Computed values

Calculations on Sr(HSO4)2·H2O in C2 with r2SCAN+rVV10 yield a volume of 11.7 Å³/atom.

Calculations on Tl4GaCl5 in R-3m with PBE yield a volume of 33.4 Å³/atom.

With r2SCAN, we obtain for NaIrSi3 in I4mm a volume of 16.6 Å³/atom.

With r2SCAN, we obtain for SrZnBiH in P3m1 a volume of 22.5 Å³/atom.

Calculations on BaCd(SO4)2 in R-3m with HSE06 yield a volume of 13.1 Å³/atom.

With PBE, we obtain for Ba3Ir4Sn4 in I-43m a volume of 25.9 Å³/atom.

With r2SCAN+rVV10, we obtain for Rh2SbTe2 in C2/m a volume of 21.9 Å³/atom.

Calculations on LiBF4 in P-43m with PBE yield a volume of 10.4 Å³/atom. When LiBF4 (P3121) is measured, the volume is 12.67 Å³/atom (200 K, diffraction).

With r2SCAN, we obtain for LiVMoO6 in Cm a volume of 11.6 Å³/atom.

Calculations on Li2Al2SeSCl4 in Cc with r2SCAN+rVV10 yield a volume of 22.8 Å³/atom.

Calculations on orthorhombic GeS in Pnma with PBE yield a volume of 22.0 Å³/atom. When it is measured, the volume is 20.48 Å³/atom (diffraction).

With r2SCAN+D4, we obtain for Bi5Te4I in R3m a volume of 36.6 Å³/atom.

Calculations on LiYSiSe4 in Ama2 with r2SCAN+rVV10 yield a volume of 23.1 Å³/atom.

Calculations on LiBaInP2 in I-4m2 with HSEsol yield a volume of 22.5 Å³/atom.

Calculations on MnFe3As4 in Pm with r2SCAN yield a volume of 14.7 Å³/atom.

Calculations on TiFeAs in P4/nmm with PBEsol yield a volume of 13.4 Å³/atom.

Calculations on USb2O6 in Cmc21 with r2SCAN+rVV10 yield a volume of 15.6 Å³/atom. Experiment gives USb2O6 (C2/m) a volume of 14.96 Å³/atom (diffraction).

With PBE, we obtain for Cs5Ag2F8 in C2/m a volume of 28.2 Å³/atom.

Calculations on TaPtSi in Pnma with PBE yield a volume of 15.4 Å³/atom.

With r2SCAN, we obtain for ScP2 in C2/m a volume of 19.0 Å³/atom.

Calculations on Sb2O3 in Pnma with PBE yield a volume of 19.5 Å³/atom. Measurements on Sb2O3 (Fd-3m) find a volume of 17.10 Å³/atom (diffraction).

Calculations on Cs3Al2S4Br in C2/m with PBE yield a volume of 37.7 Å³/atom.

Calculations on orthorhombic YF3 with r2SCAN0 yield a volume of 11.8 Å³/atom. Measurements on it find a volume of 11.96 Å³/atom (diffraction).

Calculations on CsSbS2 in C2/c with r2SCAN+rVV10 yield a volume of 35.5 Å³/atom. Experiment gives CsSbS2 (P21/c) a volume of 32.64 Å³/atom (diffraction).

Calculations on beta-SnS with r2SCAN+rVV10 yield a volume of 23.9 Å³/atom. When SnS (Pnma) is measured, the volume is 24.19 Å³/atom (diffraction).

Calculations on CN2S2Cl2 in Cmcm with r2SCAN+D4 yield a volume of 19.7 Å³/atom.

With optB86b-vdW, we obtain for CaSn2P2 in P63/mmc a volume of 28.5 Å³/atom.

With PBEsol, we obtain for Pb2ReO5 in C2/m a volume of 15.8 Å³/atom.

With r2SCAN+rVV10, we obtain for NaMnO2 in Cmcm a volume of 12.6 Å³/atom. As measured, NaMnO2 (C2/m) has a volume of 10.70 Å³/atom (diffraction).

Calculations on Sc3Zr5Co4Si8 in Pm with PBEsol yield a volume of 15.7 Å³/atom.

With r2SCAN, we obtain for Ta3VCo3 in P6/mmm a volume of 13.6 Å³/atom.

With r2SCAN+rVV10, we obtain for Na2SnSe3 in C2/m a volume of 24.1 Å³/atom.